Simulation summary

* GaLa<sub>2</sub>O<sub>6</sub>Ti (P4/mmm, #123): MACE-MPA-0 (machine-learned potential) K<sub>0</sub> 195 GPa
* FeLu<sub>2</sub>RuSi<sub>2</sub> (P-4m2, #115): PET-OMat-S (machine-learned potential) K<sub>0</sub> 104 GPa
* AlLu<sub>2</sub>O<sub>6</sub>Sc (R3, #146): SevenNet-0 (machine-learned potential) K<sub>0</sub> 160 GPa
* AlN<sub>2</sub>Y (R-3m, #166): PET-OMat-S (machine-learned potential) K<sub>0</sub> 177 GPa
* CoAgSn8 (C222): MACE-MPA-0 (machine-learned potential) K<sub>0</sub> 52 GPa
* PtSe<sub>8</sub>Sn<sub>2</sub>Ti (C2/m, #12): MACE-MPA-0 (machine-learned potential) K<sub>0</sub> 28 GPa
* CHf (Fm-3m, #225), at the lattice parameters of NbC: DFT (PBEsol) K<sub>0</sub> 372 GPa; vs experiment: unstrained CHf (B1 NaCl, Fm-3m): bulk modulus = 242 GPa (298 K)
* O<sub>4</sub>SiSn (C2, #5): DFT (PBE) K<sub>0</sub> 27 GPa
* BaCaSn2O6 (barium calcium tin oxide) (P4/mmm, #123): DFT (PBE) K<sub>0</sub> 140 GPa
* Ge<sub>7</sub>Si<sub>3</sub> (R3m, #160): GFN1-xTB (tight binding) K<sub>0</sub> 73 GPa
* Ta<sub>7</sub>W (P2/m, #10): EAM (force field) K<sub>0</sub> 205 GPa
* trigonal Te: DFT (PBEsol) K<sub>0</sub> 37 GPa; vs experiment: bulk modulus = 23 GPa (298 K)
* MoN<sub>2</sub>W (P3m1, #156): PET-OMAD-S (machine-learned potential) K<sub>0</sub> 357 GPa
* rock salt LaN (Fm-3m, #225): PW91 K<sub>0</sub> 123 GPa; vs experiment: bulk modulus = 135.5 GPa (powder, high-pressure XRD)
* C<sub>3</sub>GeSn<sub>4</sub> (P-43m, #215): PET-MAD-S 1.6 (machine-learned potential) K<sub>0</sub> 100 GPa
* rhombohedral Sb (R-3m, #166): SevenNet-l3i5 (machine-learned potential) K<sub>0</sub> 38 GPa; vs experiment: bulk modulus = 38 GPa (adiabatic, ultrasonics)